Simulation summary

When ScPt2 in Fd-3m (on the lattice of ScNi2) is calculated with GGA-PBEsol, the density of electronic states g(E) within roughly 0.2 eV on either side of the Fermi level is 0.748 states/eV per atom.
When scandium monosulfide (ScS) in Fm-3m (keeping the ScSe lattice) is calculated with GGA-PBEsol, the density of electronic states g(E) within roughly 0.2 eV on either side of the Fermi level is 0.630 states/eV per atom, the mean magnitude of the group velocity on the Fermi surface is 6.358 10⁵ m/s, the intraband plasma frequency ωp (isotropic average) is 5.994 eV and the ρ0λ averaged over transport directions is 9.220 10⁻¹⁶ Ω m².
We ran r2SCAN meta-GGA on TiNbMoC2 in R3m and found that its density of electronic states g(E) within roughly 0.2 eV on either side of the Fermi level is 0.324 states/eV per atom, its VRH shear modulus G is 139.9 GPa, its E_VRH is 351.5 GPa, its stiffness matrix element C11 is 469.1 GPa, its stiffness matrix element C12 is 100.5 GPa and its stiffness matrix element C13 is 144.0 GPa.
We ran PBEsol+SOC on hexagonal diamond tin (remark: doubtful) and found that its density of electronic states g(E) within roughly 0.2 eV on either side of the Fermi level is 0.063 states/eV per atom.
We ran r2SCAN meta-GGA on Li2PdSb in F-43m and found that its density of electronic states g(E) within roughly 0.2 eV on either side of the Fermi level is 0.307 states/eV per atom and its mean magnitude of the group velocity on the Fermi surface is 8.183 10⁵ m/s.
We ran optB88-vdW on IrCuGa2 in P4/mmm (remark: doubtful: it relaxed to a cell whose proportions differ from the given one's by over 8%) and found that its density of electronic states g(E) within roughly 0.2 eV on either side of the Fermi level is 0.493 states/eV per atom and its mean magnitude of the group velocity on the Fermi surface is 3.665 10⁵ m/s.
We ran GGA-PBE on B2 HfRu and found that its density of electronic states g(E) within roughly 0.2 eV on either side of the Fermi level is 0.231 states/eV per atom, its mean magnitude of the group velocity on the Fermi surface is 6.844 10⁵ m/s, its VRH shear modulus G is 96.29 GPa, its E_VRH is 247.8 GPa, its stiffness matrix element C11 is 373.0 GPa and its stiffness matrix element C12 is 104.1 GPa.
When MoGeSi in Fdd2 is calculated with DFT-LDA (remark: doubtful), the density of electronic states g(E) within roughly 0.2 eV on either side of the Fermi level is 0.244 states/eV per atom.
In the lab, unstrained In (I4/mmm) shows a plasma energy of 10.9 eV (unrestricted Drude plus two-Lorentz fit). When bct indium (uniaxially strained by +2.4% along [100]) is calculated with PBE+D3, the density of electronic states g(E) within roughly 0.2 eV on either side of the Fermi level is 0.454 states/eV per atom, the mean magnitude of the group velocity on the Fermi surface is 14.61 10⁵ m/s, the intraband plasma frequency ωp (isotropic average) is 10.44 eV and the ρ0λ averaged over transport directions is 7.089 10⁻¹⁶ Ω m².
Measurements on Na (Im-3m) find a shear modulus of 2.53 GPa (bcc, 298 K), a Young's modulus of 6.8 GPa (bcc), a C11 of 7.3 GPa (cubic, single crystal, 298 K, adiabatic) and a C12 of 6.22 GPa (cubic, single crystal, 299 K). We ran DFT-LDA on body-centered cubic sodium and found that its density of electronic states g(E) within roughly 0.2 eV on either side of the Fermi level is 0.436 states/eV per atom, its mean magnitude of the group velocity on the Fermi surface is 10.87 10⁵ m/s, its VRH shear modulus G is 3.13 GPa, its E_VRH is 8.44 GPa, its stiffness matrix element C11 is 10.29 GPa and its stiffness matrix element C12 is 8.70 GPa.
When WC-type niobium nitride is calculated with LDA (VWN), the density of electronic states g(E) within roughly 0.2 eV on either side of the Fermi level is 0.123 states/eV per atom.
We ran GGA-PBE on rock-salt yttrium monosulfide ((001) in-plane biaxial strain of +1.6%) and found that its density of electronic states g(E) within roughly 0.2 eV on either side of the Fermi level is 0.472 states/eV per atom, its mean magnitude of the group velocity on the Fermi surface is 8.386 10⁵ m/s, its intraband plasma frequency ωp (isotropic average) is 6.557 eV, its in-plane Drude plasma frequency is 6.498 eV, its ωp ∥ c is 6.673 eV and its ρ0λ averaged over transport directions is 10.42 10⁻¹⁶ Ω m².
When IrAl3 in P63/mmc ((0001) in-plane biaxial strain of -3%) is calculated with r2SCAN meta-GGA, the density of electronic states g(E) within roughly 0.2 eV on either side of the Fermi level is 0.200 states/eV per atom, the elastic strain energy is 41.76 meV per atom and the average in-plane stress (tensile positive) is -15.63 GPa.
When ε-dititanium nitride in P42/mnm (+2.4% strain along [110], no Poisson relaxation) is calculated with GGA-PBEsol, the density of electronic states g(E) within roughly 0.2 eV on either side of the Fermi level is 0.489 states/eV per atom, the intraband plasma frequency ωp (isotropic average) is 3.764 eV, the ρ0λ averaged over transport directions is 13.00 10⁻¹⁶ Ω m², the elastic strain energy is 8.660 meV per atom and the uniaxial stress σ (positive in tension) is 9.299 GPa.
When sodium zinc antimonide (NaZnSb) in P4/nmm (at 1 GPa) is calculated with optB86b-vdW, the density of electronic states g(E) within roughly 0.2 eV on either side of the Fermi level is 0.107 states/eV per atom.
When B11 ZrAg in P4/nmm (at 9 GPa) is calculated with r2SCAN meta-GGA, the density of electronic states g(E) within roughly 0.2 eV on either side of the Fermi level is 0.503 states/eV per atom, the mean magnitude of the group velocity on the Fermi surface is 5.414 10⁵ m/s, the intraband plasma frequency ωp (isotropic average) is 4.779 eV, the in-plane Drude plasma frequency is 4.914 eV, the ωp ∥ c is 4.498 eV and the ρ0λ averaged over transport directions is 12.60 10⁻¹⁶ Ω m².